DFT results

r2SCAN+U run on Na₂NiSiO₄ [#7] finished: E_f = -2.2 eV per atom
rev-vdW-DF2 run on Li2CaThSe4 [Pm] finished: E_f = -1.6 eV per atom
r²SCAN run on YCu₄Cd [#216] finished: cell volume per atom = 15 Å³ per atom
r²SCAN run on Bi₂CdTiO₆ [#146] finished: E_f = -1.9 eV per atom
GGA-PBE run on LiGdO₂ [#166] finished: cell volume per atom = 13 Å³ per atom
HSE06+D3 run on copper antimony disulphide (CuSbS₂) [#62] finished: E_f = -0.3 eV per atom [measured: formation enthalpy = -126.9 kJ/mol (powder, 298 K, EMF with a Cu+ solid electrolyte)]
r²SCAN run on SrBiRuO6 [P-31m] finished: cell volume per atom = 15 Å³ per atom
r2SCAN+U run on CoMnVO4 [Cm] finished: cell volume per atom = 11 Å³ per atom
r²SCAN run on CsLiP₂O₆ [#121] finished: crystallographic density Dx = 3.00 g/cm³, ΔE vs. competing phases = 67 meV per atom, E_coh = 5.01 eV per atom
HSEsol run on RbAu₂As [#141] finished: E_f = -0.3 eV per atom
HSEsol run on SrAg2SnSe4 [P3121] finished: computed Eg (direct) = 1.45 eV, computed band gap including spin-orbit coupling = 1.37 eV, crystallographic density Dx = 5.45 g/cm³, ΔE vs. competing phases = 28 meV per atom
GGA-PBE run on defect chalcopyrite zinc indium selenide finished: net magnetization = 0.0 Bohr magnetons per atom
r2SCAN+rVV10 run on GaAlN₂ [#156] finished: net magnetization = 0.0 Bohr magnetons per atom
HSE run on NaPbSbTe₃ [#31] finished: computed band gap = 0.9 eV
GGA-PBE run on Mg₂NiCu [#225] finished: crystallographic density Dx = 4.76 g/cm³, ΔE vs. competing phases = 55 meV per atom, E_coh = 2.93 eV per atom, electronic density of states at the Fermi level N(EF) = 0.44 per eV per atom
rev-vdW-DF2 run on Rb₂SnGeF₆ [#6] finished: cell volume per atom = 21 Å³ per atom